ordered Sc$_{0.25}$In$_{0.75}$N (Pm$\bar{3}$m, cubic), ε = +2.4% along [111], all other strain components zero / PBE / mean nearest-neighbour (NN) spacing: 2.353 Å / shortest In–X distance (X in the first shell): 2.353 Å / longest In–X distance (X = first-shell neighbor): 2.353 Å
K$_3$AgCr$_2$O$_8$ (P$\bar{3}$m1, trigonal) / PBE / calculated density: 3.239 g/cm^3 / mean nearest-neighbour (NN) spacing: 1.944 Å / unit-cell parameter a: 5.942 Å / c-axis lattice parameter: 7.665 Å / ⟨d$_{NN}$⟩ (Ag site, 6-fold coordination): 2.415 Å
ordered Sc$_{0.5}$In$_{0.5}$N (R$\bar{3}$m, rhombohedral), biaxially strained by +2% in the (11$\bar{2}$0) plane / HSE06+SOC / calculated direct band gap: 3.376 eV
Sc2GaIn3N6 (Cm), -3% biaxial strain in the (100) plane / PBEsol / longest In–X distance (X = first-shell neighbor): 2.623 Å / out-of-plane strain normal to (100): 3.519 %
SnSi2Ge3 (Imm2) / GFN1-xTB (tight binding) / Voigt–Reuss–Hill shear modulus: 33.68 GPa / modulus of elasticity (Hill average): 87.86 GPa
monoclinic tungsten(VI) oxide (P2$_1$/c, monoclinic), biaxially strained by -2% in the (001) plane / LDA / calculated energy gap: 1.2 eV; vs lab value: WO3 (P21/c): band gap = 2.7 eV (n-type)
Li2TaNbO6 (R-3) / LDA / ΔH$_f$: -3.0 eV atom⁻¹
rhombohedral aluminum carbide, biaxially strained by +1.5% in the (0001) plane / PBEsol / unit-cell parameter a: 3.389 Å / c-axis lattice parameter: 24.88 Å / calculated density: 2.898 g/cm^3 / mean nearest-neighbour (NN) spacing: 1.977 Å / shortest Al–X distance (X in the first shell): 1.920 Å / longest Al–X distance (X = first-shell neighbor): 2.193 Å; vs lab value: unstrained Al4C3 (R-3m): a = 3.338, c = 24.989 Å (X-ray diffraction); unstrained Al4C3 (hexagonal, R-3m): density = 2.95 g/cm³ (298 K)
copper indium sulfide (P6$_3$/mmc, hexagonal) / HSE06 / calculated direct band gap: 2.143 eV; vs lab value: CuInS2 (chalcopyrite, I-42d): band gap = 1.53 eV
wurtzite MgS (P63mc), +0.8% biaxial strain in the (0001) plane / GW (G₀W₀@PBE) / calculated energy gap: 5.0 eV
Mn$_3$Co$_4$ (R$\bar{3}$m, rhombohedral), biaxially strained by -3% in the (0001) plane / LDA / DOS near E$_F$ (about ±0.2 eV): 1.417 states/eV per atom / strain energy: 44.87 meV atom⁻¹ / avg. in-plane stress (+ = tension): -26.41 GPa
In$_2$GaB$_2$P$_5$ (R3m, rhombohedral) / vdW-DF2 (remark: doubtful: the gap is so narrow that the bands may be crossed or inverted) / calculated energy gap: 0.1 eV
orthorhombic ordered K0.5Rb1.5NiO2 (Amm2), +2.4% biaxial strain in the (001) plane, other dimensions held / PBE / largest local magnetic moment (spin contribution): 1.183 Bohr magnetons / strain energy: 3.792 meV atom⁻¹ / avg. in-plane stress (+ = tension): 1.031 GPa
In$_2$AsN (P$\bar{4}$m2, tetragonal), biaxially strained by -1% in the (001) plane / r2SCAN / volume: 21 Å³ per atom
YGa$_2$N$_3$ (P2$_1$/m, monoclinic) / PET-OMat-S (machine-learned potential) / volume: 13 Å³ per atom
MnPtPd2Co4 (Pmmm) / MACE-MPA-0 (machine-learned potential) / bulk modulus B: 174 GPa
Ge$_2$InSbTe$_5$ (P$\bar{3}$m1, trigonal), biaxially strained by +2.4% in the (0001) plane / rev-vdW-DF2 / calculated energy gap: 0.0 eV
Sc$_2$TaVO$_8$ (I$\bar{4}$, tetragonal), biaxially strained by -1% in the (001) plane / PBEsol / electron band mass: 3.21 m_0
Nd$_{22}$MnOs$_7$ (Fm$\bar{3}$m, cubic) / PBE / ΔH$_f$: 0.1 eV atom⁻¹
TiRu$_3$O$_8$ (P2/m, monoclinic) / vdW-DF2 (remark: doubtful: it includes the strain energy of another functional's geometry) / ΔH$_f$: -1.9 eV atom⁻¹
zinc telluride (F$\bar{4}$3m, cubic) / HSE06@PBE / calculated direct band gap: 2.230 eV; vs lab value: band gap = 2.26 eV
cubic STO (Pm$\bar{3}$m, cubic), shear strain of +2.25% between the [110] and [001] directions / r2SCAN / softest optical mode frequency at q = 0 (negative if unstable): -42.15 cm⁻¹
CGeSi4 (Imm2), +3% uniaxial strain along [100] / SevenNet-l3i5 (machine-learned potential) (remark: doubtful: it relaxed to a cell whose proportions differ from the given one's by over 8%) / strain energy: 5.458 meV atom⁻¹ / uniaxial stress (+ tensile, − compressive): 3.398 GPa
Mg$_2$CdCaO$_4$ (Cm, monoclinic) / r2SCAN / calculated density: 3.832 g/cm^3 / mean nearest-neighbour (NN) spacing: 2.025 Å / unit-cell parameter a: 12.72 Å / unit cell dimension b: 3.450 Å / c-axis lattice parameter: 5.912 Å / lattice angle β of the conventional cell: 117.7 degrees
Mn4Co4Si3Sn (Pm) / PBE / magnetic moment per atom: 1.2 μB per atom
ordered Ga$_{0.5}$Al$_{1.5}$O$_3$ (R3, rhombohedral), biaxially strained by +2.4% in the (0001) plane / HSE06@PBE / calculated energy gap: 5.7 eV; vs lab value: Ga0.5Al1.5O3 (alloy, R-3c): band gap = 7.88 eV (film, XPS energy-loss onset)
AgP$_2$BiS$_6$, sheet, using the AgP$_2$BiSe$_6$ cell parameters / PBE (remark: doubtful: a control may not isolate what it is meant to, or may not be quite as described) / mean nearest-neighbour (NN) spacing: 2.181 Å
Ga$_5$AlN$_6$ (R3, rhombohedral), biaxially strained by -1.6% in the (0001) plane / HSE06@PBE / calculated direct band gap: 3.662 eV
Ga$_6$Se$_5$S (Cm, monoclinic) / PBE+D3(BJ) / calculated density: 4.883 g/cm^3 / mean nearest-neighbour (NN) spacing: 2.434 Å / unit-cell parameter a: 15.94 Å / unit cell dimension b: 3.746 Å / c-axis lattice parameter: 11.71 Å / lattice angle β of the conventional cell: 124.7 degrees
Sc$_2$Ge$_2$O$_5$ (P$\bar{3}$m1, trigonal) / LDA / calculated direct band gap: 1.091 eV
Pb$_2$HfZrO$_6$ (P4/mmm, tetragonal) / LDA (remark: doubtful) / electron band mass: 0.26 m_0
Zn3Sb2O8 (C2/c) / PBE / electron band mass: 0.30 m_0